Crystal, Space group, System, Theory, Remark, Result, experiment
YScNb2O8, "P2, monoclinic", -, r²SCAN, -, ΔEf -3.39 eV per atom, -
ordered TiPtGe0.5Si0.5, "R3m, rhombohedral", -, LDA, -, ΔEf -0.96 eV per atom, -
rock-salt TiC, "Fm-3m, cubic", [001] axis strained uniaxially by +1.5%, MEAM (force field), -, min. optical phonon freq. at Γ (imag. as negative) 666.9 cm^-1, -
InGaP2, P-4m2, 2 + 2 superlattice, r²SCAN, -, "directionally averaged lattice thermal conductivity κL at 300 K 37.67 W/mK; basal-plane (⊥ c) lattice thermal conductivity at T = 300 K 41.14 W/mK; lattice thermal conductivity parallel to c (300 K) 30.73 W/mK; κl,avg (300 K, no isotope scattering) 38.73 W/mK", -
In3P2As, "Cm, monoclinic", -, r²SCAN, -, average bond length from As to its 4 closest atoms 2.620 angstrom, -
YMnRuGe2, F222, -, HSE12, -, calculated bandgap energy 0.00 eV, -
NbAl, "Cmcm, orthorhombic", -, PBEsol+DMFT, -, maximum long-time d-shell magnetic moment in the paramagnetic phase 0.056 μ_B; largest instantaneous d-electron local moment 1.747 μ_B; quasiparticle mass enhancement 1.115, -
Fe2P-type Pt2Ge, -, -, GGA-PBEsol, -, ΔEf -0.38 eV per atom, -
Ca2Pd3Au, "R-3m, rhombohedral", -, MACE-MPA-0 (machine-learned potential), -, Hill shear modulus 36.88 GPa; VRH-averaged elastic modulus E 95.75 GPa; C11 131.7 GPa; C12 50.36 GPa; C13 50.64 GPa; C33 145.0 GPa, -
Mo2IrAl9, P312, -, PET-MAD-S 1.6 (machine-learned potential), -, average volume per atom 14.9 Å3/atom, -
LaMo2Si2N, "I4/mmm, tetragonal", -, SevenNet-l3i5 (machine-learned potential), without LO-TO splitting, maximum zone-center phonon frequency (no LO-TO splitting) 709 cm^-1, -
V2CAl, "R-3m, rhombohedral", at the lattice parameters of V2CSn, optB86b-vdW, -, N(E) within ~0.2 eV of EF 0.953 states/eV per atom; ⟨vF⟩ 2.414 10⁵ m/s, -
Li2SiS3, "Cmc2_1, orthorhombic", P = 2 GPa, LDA, -, calculated bandgap energy 2.87 eV, -
Cu2NiSiS4, "I-42m, tetragonal", -, LDA, not the ground state, magnetization M 0.12 μ_B/atom, -
Na2InPS4, "I-42m, tetragonal", -, LDA, doubtful: it includes the strain energy of another functional's geometry, ΔEf -0.72 eV per atom, -
Ga2TeSSe, "Cc, monoclinic", -, GGA-PBEsol, doubtful: the cell and its end members may not have kept one structure, mixing energy relative to Ga2S2Se and Ga2Te2Se in the I41md structure -6.292 meV atom⁻¹, -
AuCoP, "P4/nmm, tetragonal", -, HSE, -, calculated bandgap energy 0.00 eV, -
ordered Hg0.5Cd0.5C2N2S2, "I-4, tetragonal", -, SCAN0, -, calculated minimum direct band gap 4.624 eV, band gap 3.27 eV
TaCdI4, "C2/m, monoclinic", -, HSE06+D3(BJ), "doubtful: the cells may be in different spin or electronic states, so their differences needn't come from the stated change", average volume per atom 31.2 Å3/atom, -
EuZn2GaSi, "I4mm, tetragonal", -, PBEsol+D3(BJ)+U, -, magnetization M 1.40 μ_B/atom, -
MgCaScIn, "F-43m, cubic", -, SG4, without LO-TO splitting, maximum zone-center phonon frequency (no LO-TO splitting) 231 cm^-1, -
La2AuZnSi2, "P-6m2, hexagonal", -, GGA-PBEsol, -, average volume per atom 22.4 Å3/atom, -
GaPS2TeSe, "P1, triclinic", -, GGA-PBEsol, without LO-TO splitting, maximum zone-center phonon frequency (no LO-TO splitting) 498 cm^-1, -
InAl3PAs3, P3m1, -, GGA-PBEsol, without LO-TO splitting, maximum zone-center phonon frequency (no LO-TO splitting) 385 cm^-1, -
Y2In, P63/mmc, -, PET-OMat-S (machine-learned potential), -, average volume per atom 28.4 Å3/atom, volume 28.26 Å³/atom (diffraction)
AgMnO2, C2/m, -1% biaxial strain in the (100) plane, optB86b-vdW+SOC, not the ground state, calculated bandgap energy 0.00 eV, "unstrained AgMnO2 (C2/m): band gap 1.43 eV (powder, indirect optical transition)"
RbAsS2, "Cc, monoclinic", -, SCAN+rVV10, doubtful, direction-averaged hole mass mh (harmonic mean) 2.025 mₑ, -
RhPdO2, "R-3m, rhombohedral", [11-20] axis strained uniaxially by -1%, PET-OMat-S (machine-learned potential), -, min. optical phonon freq. at Γ (imag. as negative) 132.7 cm^-1, -
Bi4SOSe2Cl4, "Cm, monoclinic", "+4.5% [001] uniaxial strain, lateral dimensions fixed", rVV10, -, min. optical phonon freq. at Γ (imag. as negative) -29.90 cm^-1, -
Mg3La2, "C2/m, monoclinic", -, HSE, "doubtful: the cells may differ in a second way, such as a distortion that only some of them made, so their differences needn't come from the stated change", N(E) within ~0.4 eV of EF 0.747 states/eV per atom, -
ordered Hf0.5Zr0.5RhAs, "R3m, rhombohedral", -, r²SCAN, doubtful: two programs disagree under PBEsol, electron effective mass m* 0.54 mₑ, -
TaAu, "P4/nmm, tetragonal", [100] axis strained uniaxially by +1.2%, GGA-PBEsol, without LO-TO splitting, maximum zone-center phonon frequency (no LO-TO splitting) 183 cm^-1, -